| Formula | Symmetry | System | Method | Remark | Work function [eV] | observed |
|---|---|---|---|---|---|---|
| trigonal CsNa5Bi2(11-20) | P3m1 | film thickness 8.2 Å | PBEsol | doubtful | 2.99 | - |
| orthorhombic HfRh6Al5(010) | Cmmm | film thickness 18.9 Å | r²SCAN | - | 4.96 | - |
| monoclinic VFe2Pt2(001) | C2/m | film thickness 8.5 Å | PBEsol | doubtful | 4.81 | - |
| scheelite-type UGeO4(001) | - | film thickness 5.5 Å | MS-B86bl | doubtful | 4.17 | - |
| orthorhombic YIr2B2(010) | Fddd | film thickness 9.2 Å | r²SCAN | - | 4.61 | - |
| tetragonal Pu2Rh2In(100) | P4/mbm | film thickness 3.7 Å | LDA | - | 3.40 | - |
| orthorhombic La3Ni3Ge2(001) | Cmcm | film thickness 7.9 Å | HISS | - | 3.23 | - |
| rhombohedral YSc2Pd4Zn(11-20) | R-3m | film thickness 9.1 Å | PBEsol | - | 3.63 | - |
| Cu5In | P-62m | (10-10) surface, 4.0 Å film | r²SCAN+D3(BJ)-ATM | - | 4.31 | - |
| trigonal Fe2Co2PtNi(10-10) | P-3m1 | film thickness 14.0 Å | r²SCAN | - | 4.17 | - |
| L12 YbIn3(111) | - | film thickness 10.5 Å | r²SCAN | - | 3.87 | - |
| tetragonal MgLaRhGe2(100) | I-4m2 | film thickness 6.2 Å | r²SCAN+SOC | - | 3.67 | - |
| Zr2ZnIn | I4/mmm | (100) surface, 8.7 Å film | BEEF-vdW | - | 3.96 | - |
| trigonal BaYPt2P2(11-20) | P-3m1 | film thickness 6.2 Å | r²SCAN | - | 3.65 | - |
| CeCu2Si2 | - | (100) film, about 8 Å thick | PBEsol | - | 3.96 | - |
| pyrite-type PdSe2(010) | - | film thickness 9.0 Å | optB88-vdW | - | 4.90 | PdSe2 (puckered pentagonal layered, Pbca): work function = 4.88 eV (film, 20 layers, Kelvin probe force microscopy) |
| monoclinic Sc2Cr2CSi2(010) | C2/m | film thickness 8.6 Å | LDA | - | 3.81 | - |
| TiAuZn2 | - | (110)-cut slab, approximately 9 Å thick, with Ag on the outermost Zn sites | HSEsol | - | 4.59 | - |
| NbW4S5Se5 | - | As_Se center (site 1 of 5) in a sheet, 1/10 substitution | HSE06 | doubtful | 5.67 | - |
| Zr4GeSi | P4/mcc | (101) surface, 6.2 Å film | r²SCAN | - | 3.24 | - |
| In2BiTe | Cmcm | (001) surface, 15.3 Å film | WC | - | 4.23 | - |
| NiSn | - | (11-20)-cut slab, film thickness ~14 Å | r²SCAN-L | - | 4.49 | - |
| Fe2Ir5Ni2 | - | (001)-cut slab, approximately 11 Å thick, indexed in the ordered unit cell, with Mn on the outermost Fe sites | PBEsol | - | 5.07 | - |
| cubic V2MoFe(110) | Fm-3m | film thickness 6.2 Å | PBEsol | - | 4.82 | - |